LDA predicts that ordered Sn0.125Ge0.75Si0.125 [R3m, #160] has a volume of 23.7 Å³ per atom.

PBEsol gives LiInSnTe3Se [P1, #1] a volume of 31.7 Å³ per atom.

HSE06 predicts that Nb4AgPd [Cmmm] has a volume of 17.0 Å³ per atom.

PBEsol gives HfAlC2 [P4/mmm, #123] (under uniaxial strain of -1.2% in the [001] direction) a volume of 11.2 Å³ per atom.

PBEsol predicts that Zr3Ir6FeCo2 [C2/m, #12] (remark: not the ground state) has a volume of 14.5 Å³ per atom.

Measurements on RuAl (Pm-3m) find a volume of 13.39 Å³/atom (diffraction). rev-vdW-DF2 predicts that RuAl [P2_13, #198] has a volume of 14.0 Å³ per atom.

r2SCAN predicts that BaSiO3 [R-3m, #166] (under uniaxial strain of -4.5% in the [1-100] direction) has a volume of 11.6 Å³ per atom.

MACE-MPA-0 (machine-learned potential) predicts that Ru3Ga [I4/mmm, #139] has a volume of 14.0 Å³ per atom.

LDA predicts that ScTi [Pmma] has a volume of 18.9 Å³ per atom.

PBEsol gives ZnIn2S2Se2 [P1] a volume of 24.9 Å³ per atom.

When unstrained WO2 (P21/c) is measured, the volume is 11.09 Å³/atom (diffraction). HSE06 gives WO2 [Fm-3m, #225] (biaxially strained by +1% in the (001) plane) a volume of 9.6 Å³ per atom.

r2SCAN predicts that Sn2Ge3S2Se3 [R3m, #160] (external pressure of 2 GPa) has a volume of 23.0 Å³ per atom.

PBEsol predicts that Rb4AuI2Cl [P2/m, #10] has a volume of 42.9 Å³ per atom.

PBEsol gives Zr8Fe3Ge [P422, #89] a volume of 18.3 Å³ per atom.

LDA predicts that Hf2TiN3 [I4/mmm, #139] has a volume of 10.6 Å³ per atom.

PBEsol gives Zn6SeSTe4 [I222, #23] a volume of 22.9 Å³ per atom.